DFT results

PBEsol predicts that FeMnB2 in Pmc21 has a density of states within about 0.4 eV of the Fermi level of 0.596 states/eV per atom, a spin polarisation near the Fermi level of -39.67 % and a largest spin moment on one atom of 1.685 μB.
r2SCAN gives YbRbSSe in R3m a density of states within about 0.4 eV of the Fermi level of 1.346 states/eV per atom.
PW91 predicts that TaVCo6 in Cmmm ((1+1) SL) has a density of states within about 0.4 eV of the Fermi level of 1.160 states/eV per atom, a spin polarisation near the Fermi level of -26.97 % and a largest spin moment on one atom of 0.973 μB.
TPSS predicts that PdIrCo2Si4 in Pm ((1+1) SL) has a density of states within about 0.4 eV of the Fermi level of 0.359 states/eV per atom.
PBE gives Zr2TaTiSi4 in Pm (2 + 2 superlattice) a density of states within about 0.4 eV of the Fermi level of 0.415 states/eV per atom.
PBE predicts that Ta3CN2 in P-6m2 has a density of states within about 0.4 eV of the Fermi level of 0.382 states/eV per atom.
r2SCAN predicts that In3AsSb2 in P3m1 has a density of states within about 0.4 eV of the Fermi level of 0.033 states/eV per atom.
PBE gives MnCdPI in P3m1 a density of states within about 0.4 eV of the Fermi level of 0.460 states/eV per atom, a spin polarisation near the Fermi level of -11.09 % and a largest spin moment on one atom of 3.626 μB.
As measured, Mn3Sn (P63/mmc) has an ordered moment of 2.54 μB (single crystal, for Mn, single-crystal neutron diffraction at 300 K). PBE gives Mn3Sn in P63/mmc a density of states within about 0.4 eV of the Fermi level of 1.065 states/eV per atom, a spin polarisation near the Fermi level of 16.57 % and a largest spin moment on one atom of 1.735 μB.
PBEsol predicts that Zr2CN in C2/m has a density of states within about 0.4 eV of the Fermi level of 0.258 states/eV per atom.
PBEsol predicts that vacancy-ordered double perovskite cesium hexachlorotungstate(IV) (remark: doubtful) has a density of states within about 0.4 eV of the Fermi level of 0.791 states/eV per atom.
optB88-vdW predicts that Pb4C2SiGe in Pm (1 + 1 superlattice) has a density of states within about 0.4 eV of the Fermi level of 0.251 states/eV per atom.